Computed values

Compound; Symmetry; Case; measured; Theory; Refractive index n at 589 nm with electron-hole interaction
SrPbCd₂O₂S₂; P3m1; -; -; HSE06+BSE; 2.753
BTe; P-3m1; -; -; G0W0+BSE; 3.207
CsK₂Br₃; Immm; at a pressure of 2 GPa; -; G0W0+BSE; 1.707
diamond (carbon); -; ε_[110] = -0.5%, uniaxial; unstrained C (diamond, Fd-3m): refractive index = 2.42 (average index); HSE06+BSE; 2.518
SrZnAl₂O₅; C2; -; -; G0W0+BSE; 1.838
tetragonal zirconium dioxide; -; ε_[001] = -2%, uniaxial; ZrO2 (tetragonal, P42/nmc): refractive index = 2.05 (film, visible region, approximate); HSE06+BSE; 2.343
ordered Rb₀.₇₅K₀.₂₅I; Cmmm; -; -; HSE06+BSE; 1.912
ordered Sc₀.₅Al₀.₅N; R-3m; at a pressure of 16 GPa; -; HSE06+BSE; 2.834
Mg₂SiO₄ (magnesium orthosilicate); Fd-3m; biaxially strained by -1.2% in the (001) plane; unstrained Mg2SiO4 (olivine): refractive index = 1.651 (at 589 nm, mean index); HSE06+BSE; 1.760
MgY₂HfO₆; R-3; same cell size and shape as MgLa₂HfO₆; -; HSE06+BSE; 2.090
rhombohedral LAO; -; biaxially strained by -3% in the (0001) plane; unstrained LaAlO3 (R-3c): refractive index = 2 (at 1240 nm, spectroscopic ellipsometry); HSE06+BSE; 2.169
beta-silicon nitride; -; -; refractive index = 2.05 (β, at 589 nm, least principal value); HSE06+BSE; 2.144
Al₂B₃N₅; Imm2; biaxially strained by +1% in the (001) plane; -; HSE06+BSE; 2.193
LaYO3; P63/mmc; -; -; HSE06+BSE; 2.062
PbZrO₃ (PZO); Imma; -; PbZrO3 (Pbam): refractive index = 2.16 (at 589 nm, least principal value); HSE06+BSE; 2.600
ilmenite-type zinc metasilicate; -; -; ZnSiO3 (amorphous): refractive index = 1.65 (at 589 nm); HSE06+BSE; 1.877